Simulation summary

PBE+D3 predicts that CdGePAs (R3m, #160) (under 2 GPa pressure) has a volume of 24.0 Å³ per atom.
GGA-PBE predicts that 2H-YCuO₂ (under 9 GPa pressure) has a static permittivity of 10.1.
When Si3N4 (P63/m) is measured, the volume is 10.39 Å³/atom (150 K, diffraction). LDA predicts that β-trisilicon tetranitride (P6₃/m, #176) has a volume of 10.2 Å³ per atom.
GGA-PBE predicts that ordered Mg₀.₅Zn₀.₅Se (P4/mmm, #123) (remark: without LO-TO splitting) has a top optical phonon of 215 cm⁻¹.
As measured, SnS2 (berndtite, P-3m1) has a formation enthalpy of -40 kcal/mol. SCAN gives stannic sulfide (I4/m, #87) (remark: doubtful: it includes the strain energy of another functional's geometry) an energy of formation of -0.38 eV per atom.
PET-OMAD-S (machine-learned potential) gives PbSnSSe (R3m, #160) a bulk modulus of 52 GPa.
r²SCAN predicts that ordered CdS₀.₇₅Se₀.₂₅ (R3̄m, #166) (remark: doubtful: it includes the strain energy of another functional's geometry) has an energy of formation of -0.71 eV per atom.
PBE+D3(BJ) predicts that AlNbAs2I2 (P2/m) has an energy of formation of -0.22 eV per atom.
GGA-PBE gives titanium orthosilicate (Cmmm, #65) (biaxial ε∥ = +0.8%, (010) plane) an energy relative to the unstrained cell of 2.423 meV/atom and a mean in-plane stress, positive in tension of 5.586 GPa.
GGA-PBEsol gives a sheet of GaS (on the lattice of GaSe) an ionization potential of 6.02 eV.
GGA-PBEsol predicts that a sheet of GeSb₂SeTe₃ has a lowest optical phonon at the zone centre (negative if imaginary) of 40.32 cm⁻¹.
GGA-PBE gives a sheet of HfSnS₄ (using the TiSnS₄ cell parameters) an electron affinity of 6.26 eV.
rev-vdW-DF2 predicts that ordered W₀.₅Mo₀.₅Se₂ (P3̄m1, #164) has a volume of 20.5 Å³ per atom.
GGA-PBE gives Zn₄S₃O (P3m1, #156) (biaxial ε∥ = -2%, (0001) plane) (remark: doubtful: it includes the strain energy of another functional's geometry) an energy relative to the unstrained cell of 18.17 meV/atom.
TPSS gives Sr₂HfGeO₆ (Fm3̄m, #225) (under 5 GPa pressure) a volume of 12.1 Å³ per atom.
SevenNet-l3i5 (machine-learned potential) gives MgZnSn₂O₆ (R3, #146) a volume of 11.8 Å³ per atom.
PBE+rVV10L predicts that ordered Ge₁.₂₅Si₀.₇₅C (Pm, #6) (remark: doubtful: it includes the strain energy of another functional's geometry) has an energy of formation of 0.45 eV per atom.
GGA-PBEsol gives La6ZnSnC2 (P4/mmm) a density of 6.404 g/cm³, a mean distance to the nearest neighbour of 2.773 Å, a lattice constant a of 5.133 Å, a lattice constant c of 10.25 Å and a mean distance from the Sn site to its 12 nearest neighbours of 3.646 Å.
HSE gives a sheet of MoTe2 (+1% biaxial strain in its plane) a calculated band gap of 1.70 eV.
AM05 gives CoNi₄Cu₅ (P6̄m2, #187) (biaxial ε∥ = +3%, (0001) plane) a calculated band gap of 0.00 eV.
GGA-PBE gives MoTi₂VO₈ (Cmm2, #35) a volume of 10.8 Å³ per atom.
PET-OMat-S (machine-learned potential) predicts that Pt6GeSi2 (P-6) has a bulk modulus of 193 GPa.
GGA-PBEsol gives a sheet of Ga2Te2ClI (+0.75% biaxial strain in its plane) a hole mass (harmonic mean over directions) of 0.365 m_e, an energy relative to the unstrained cell of 0.367 meV/atom and a mean in-plane stress, positive in tension of 0.339 N/m.
GGA-PBEsol gives PbGe₂C (R3m, #160) (+1.6% (112̄0) biaxial strain, out-of-plane dimension fixed) a mean distance to the nearest neighbour of 2.194 Å, a shortest distance from C to its first shell of neighbours of 1.980 Å and a longest distance from C to its first shell of neighbours of 1.980 Å.
B3LYP gives ordered SnS₀.₆Se₁.₄ (Cm, #8) (biaxial ε∥ = +1.6%, (010) plane) (remark: doubtful: the k-points may have missed a band edge, or a crossing of bands) a calculated band gap of 1.69 eV.
SevenNet-0 (machine-learned potential) gives AuGaAl (F4̄3m, #216) a lowest optical phonon at the zone centre (negative if imaginary) of 137.1 cm⁻¹.
In experiments on BAs (F-43m), the smallest direct gap is 4.12 eV (zinc blende, 300 K, spectroscopic ellipsometry). LAK gives cubic boron monoarsenide a calculated smallest direct gap of 3.607 eV.
BLYP predicts that SnSiGe₂O₈ (P1̄, #2) (biaxial ε∥ = +0.5%, (001) plane) has a hole mass (harmonic mean over directions) of 1.505 m_e, an energy relative to the unstrained cell of 0.385 meV/atom and a mean in-plane stress, positive in tension of 1.593 GPa.
r²SCAN predicts that Al₃As₂Sb (I4̄m2, #119) (ordered, space group I4̄m2) has a volume of 25.0 Å³ per atom.
r²SCAN gives SnFeGe (Ima2, #46) (ferromagnetic (110) sheets with alternating magnetization) a density of states within about 0.4 eV of the Fermi level of 0.589 states/eV per atom and a largest spin moment on one atom of 2.152 μB.
GGA-PBE predicts that Zr₃Pt (P6₃/mmc, #194) has an energy of formation of -0.42 eV per atom.
PET-OMat-S (machine-learned potential) gives τ-AlMn (P4/mmm, #123) a bulk modulus of 139 GPa.